DFT results

| Formula | Symmetry | System | Theory | Remark | Result | expt. |
|---|---|---|---|---|---|---|
| HfZrCr2N4 | Pmm2 | - | DFT (PBEsol) | - | mean density of states in a window of roughly ±0.2 eV centred on EF 0.542 states/eV per atom; spin polarisation of the electronic states near the Fermi level 31.17 %; maximum local spin moment 1.697 μ_B | - |
| Pb2ZrSnO6 | Amm2 | -2% biaxial strain in the (001) plane | DFT (PBE) | - | me* 0.34 m0 | - |
| NiAs-type MnSb | P63/mmc | no spin | DFT (PBE) | - | theoretical band-gap energy 0.0 eV | - |
| Au5Sn | R32 | -0.8% biaxial strain in the (10-10) plane | DFT (LDA) | - | mean density of states in a window of roughly ±0.2 eV centred on EF 0.266 states/eV per atom; average in-plane normal stress (+ tensile, − compressive) -1.448 GPa | - |
| NaCaHfNbO6 | F-43m | - | MACE-MPA-0 (machine-learned potential) | - | volume per atom 13 Å³ per atom | - |
| Mg2SnSiN4 | Pc | - | LAK | doubtful | direction-averaged hole mass mh (harmonic mean) 2.045 m0 | - |
| MnFe3 | P4/mmm | +2% biaxial strain in the (110) plane, other dimensions held | DFT (LDA) | - | mean density of states in a window of roughly ±0.2 eV centred on EF 1.331 states/eV per atom; mean magnitude of the group velocity on the Fermi surface 2.289 10⁵ m/s; spin polarisation of the electronic states near the Fermi level 49.78 %; maximum local spin moment 2.143 μ_B | - |
| Ag2CuSn | Pm | - | SevenNet-0 (machine-learned potential) | - | volume per atom 18 Å³ per atom | - |
| Zn2In2S5 | - | sheet, +2% biaxial strain in its plane | DFT (PBE) | - | average nearest-neighbour interatomic distance 2.429 Å; separation of the outermost nuclei along the surface normal 12.47 Å; distance from indium to the closest atom in its first coordination shell 2.490 Å; distance from In to its farthest first-shell neighbor 2.752 Å | - |
| Nb2InC MAX phase | P63/mmc | -0.75% biaxial strain in the (11-20) plane | CHGNet 0.3.0 (machine-learned potential) | - | strain-induced change in total energy 0.549 meV atom⁻¹; average in-plane normal stress (+ tensile, − compressive) -0.712 GPa | - |
| MgGeO2 | P4/nmm | - | DFT (PBE) | doubtful | direction-averaged hole mass mh (harmonic mean) 2.987 m0 | - |
| Bi2S3 | R-3m | -1.5% biaxial strain in the (0001) plane | PET-MAD-S 1.6+D3(BJ) (machine-learned potential) | - | volume per atom 26 Å³ per atom | unstrained Bi2S3 (Pnma): volume = 25.35 Å³/atom (diffraction) |
| CdHgZn3S5 | R3m | -0.75% biaxial strain in the (11-20) plane | SevenNet-0 (machine-learned potential) | - | volume per atom 22 Å³ per atom | - |
| ordered Sn0.5Ge0.5O2 | Cmmm | +1% biaxial strain in the (001) plane | DFT (PBE) | - | min. optical phonon freq. at Γ (imag. as negative) 124.5 cm^-1 | - |
| BaPbZrSnO6 | Pmm2 | - | SevenNet-l3i5 (machine-learned potential) | - | volume per atom 15 Å³ per atom | - |
| ordered W0.75Mo0.25N | P3m1 | - | rSCAN | doubtful: it includes the strain energy of another functional's geometry | formation enthalpy -0.2 eV/atom | - |
| vacancy-ordered double perovskite Cs2WCl6 | - | - | DFT (r2SCAN) | - | VRH Poisson's ratio 0.285; polycrystalline longitudinal elastic wave velocity vl 2.275 km/s; polycrystalline transverse sound velocity 1.248 km/s; elastic-constant Debye temperature TD 132.7 K | - |
| Cu2TlSe2 | I4/mmm | +3% uniaxial strain along [100] | DFT (r2SCAN) | - | volume per atom 22 Å³ per atom | - |
| cubic BaCl2 | - | +1% uniaxial strain along [001] | DFT (PBEsol) | - | min. optical phonon freq. at Γ (imag. as negative) 129.4 cm^-1; mean clamped-ion dielectric constant 3.023 | - |
| Ba2PbSnF8 | P4mm | - | PET-MAD-S 1.6+D3(BJ) (machine-learned potential) | - | formation enthalpy -3.4 eV/atom | - |
| Na2SrSiS4 | I-4 | - | DFT (PBEsol) | - | E − E(I-42m ordering) 80.98 meV atom⁻¹ | - |
| Hf5Nb3C8 | P4/mmm | P4/mmm order with 17% unlike pairs | PW91 | doubtful: it includes the strain energy of another functional's geometry | formation enthalpy -0.9 eV/atom | - |
| CaMnF4 | I4/mcm | - | DFT (PBE) | - | volume per atom 13 Å³ per atom | - |
| TiFe5Co6 | P2/m | - | DFT (LDA) | - | lattice parameter a 6.159 Å; unit cell dimension b 2.848 Å; c lattice constant 7.777 Å; ρ 8.747 g/cm3; average nearest-neighbour interatomic distance 2.390 Å; angle between the a and c axes of the conventional cell 108.7 ° | - |
| FePt2Cu | Pmmm | -2% uniaxial strain along [010] | CHGNet 0.3.0 (machine-learned potential) | - | volume per atom 14 Å³ per atom | - |
| Bi2Br3I3 | - | sheet, +4.8% uniaxial strain in its plane, at right angles to a shortest lattice vector | DFT (r2SCAN) | doubtful | E_vac − E_CBM 4.1 eV | - |
| Sn2Ge2SeTe3 | Pm | - | r²SCAN+rVV10 | doubtful: two programs disagree under rev-vdW-DF2 | lattice parameter a 4.691 Å | - |
| Mn3Ni4AgO12 | R-3 | - | DFT (r2SCAN) | - | total magnetic moment per atom 0.7 Bohr magnetons per atom | - |
| Pt2MnGa | Fm-3m | - | DFT (r2SCAN) | - | total magnetic moment per atom 1.1 Bohr magnetons per atom | - |
| Ti3Co3Ge2Si | P-62m | - | MS2 | doubtful: it includes the strain energy of another functional's geometry | formation enthalpy -0.7 eV/atom | - |
| vacancy-ordered double perovskite Cs2SnCl6 | Fm-3m | +2% biaxial strain in the (001) plane | DFT (PBEsol) | - | theoretical band-gap energy 2.3 eV | unstrained Cs2SnCl6 (vacancy-ordered double perovskite, Fm-3m): band gap = 3.9 eV |
| Sn15C | Amm2 | - | SevenNet-0 (machine-learned potential) | without LO-TO splitting | highest optical phonon frequency at Γ 471 cm^-1 | - |